Simulation summary

| Formula | Space group | System | lab value | Functional | Result |
|---|---|---|---|---|---|
| AgHgSCl | Pbam, orthorhombic | - | - | r²SCAN+rVV10 | magnetic moment per atom 0.0 μ_B/atom |
| EuRhAs | Pnma, orthorhombic | - | - | DFT-r2SCAN | magnetic moment per atom 0.0 μ_B/atom |
| GdNiIr4 | Pmmm, orthorhombic | - | - | DFT-r2SCAN | max. atomic moment 7.04 μB; spontaneous magnetization 0.80 T; unsigned degree of spin polarisation at EF 1 %; FM stabilisation energy against the most favourable competing order 2 meV per magnetic atom |
| Li2HfTeO6 | R3, rhombohedral | - | band gap 3.98 eV (powder) | DFT-HSE06 | computed bandgap 5.2 eV |
| CaCu2F8 | I422, tetragonal | - | - | DFT-HSE06 | computed bandgap 3.9 eV |
| nickel disulfide | Pbca, orthorhombic | - | NiS2 (vaesite, pyrite type, Pa-3): density 4.45 g/cm³ (X-ray density from cell) | DFT-PBE | ρ 3.59 g/cm^3; cohesion energy 3.90 eV/atom |
| NiFe2F6 | C2/m | - | - | r²SCAN+U | formation energy from the elements -2.4 eV/atom |
| MgFeO3 | R3, rhombohedral | - | - | r²SCAN+U | max. atomic moment 3.77 μB; spontaneous magnetization 0.95 T; FM stabilisation energy against the most favourable competing order 1.1 meV per magnetic atom |
| MgBeF4 | I41/amd, tetragonal | - | - | DFT-HSE06 | computed bandgap 10.3 eV |
| Li3Co2Fe2O8 | C2/m | - | - | r²SCAN+U | max. atomic moment 3.99 μB; spontaneous magnetization 0.62 T |
| Tl3Al2F9 | P-3m1, trigonal | - | - | DFT-r2SCAN | atomic volume 15 Å³ per atom |
| SrAlSi | P-6m2, hexagonal | - | - | DFT-r2SCAN | atomic volume 25 Å³ per atom |
| CeBr3 | P63/m | - | - | r²SCAN+U | atomic volume 31 Å³ per atom |
| FeTaSe3 | P21/m | - | - | r²SCAN+rVV10 | max. atomic moment 2.69 μB; spontaneous magnetization 0.00 T; unsigned degree of spin polarisation at EF 0.0 %; FM stabilisation energy against the most favourable competing order -147 meV per magnetic atom |
| CaBiO2Br | P21/m, monoclinic | - | - | DFT-r2SCAN | formation energy from the elements -2.1 eV/atom |
| RbCdIn2P3 | P42/mmc | element: Rb | - | PBEsol, harmonic | lowest Γ-point optical phonon frequency (PBEsol, negative if imaginary) 16 cm⁻¹; ω_max(Γ) (PBEsol, no NAC) 368 cm⁻¹; minimum phonon wavenumber over wave vectors that double the unit cell (DFT-PBEsol, negative when imaginary) -8 cm⁻¹; PBEsol frequency of the most unstable phonon mode (negative, or 0 if no mode is unstable) -8 cm⁻¹; PBEsol highest phonon frequency ω_max 368 cm⁻¹ |
| Mg2VN3 | Cmc21, orthorhombic | - | - | the RPA on formation and cohesion (on PBEsol's orbitals) | energy of formation from the elements within the RPA -0.96 eV/atom; E_coh (RPA) 4.67 eV/atom |
| La2Ti2Ta2N5 | R-3m, rhombohedral | - | - | DFT-r2SCAN | ρ 9.36 g/cm^3; formation energy with respect to competing phases 104 meV/atom; cohesion energy 6.63 eV/atom; total density of states (TDOS) at EF 0.31 per eV per atom |
| LiCoSb | F-43m, cubic | - | - | DFT-r2SCAN | ρ 5.69 g/cm^3; cohesion energy 3.05 eV/atom; total density of states (TDOS) at EF 0.45 per eV per atom |
| BaLuF5 | C2/c, monoclinic | - | - | DFT-HSE06 | computed bandgap 8.2 eV |
| Si3H3OBr7·H2O | P1, triclinic | - | - | r²SCAN, of the electrons alone | index of refraction 1.592; linear birefringence 0.033 |
| Cs3NiO2(O2)2 | P-1 | - | - | r²SCAN+U | atomic volume 23 Å³ per atom |
| InAlSnCl6 | P1, triclinic | - | - | DFT-r2SCAN | ρ 2.62 g/cm^3; formation energy with respect to competing phases 31 meV/atom; cohesion energy 3.29 eV/atom |
| AcPaO4 | C2/c, monoclinic | - | - | DFT-r2SCAN | formation energy from the elements -3.9 eV/atom |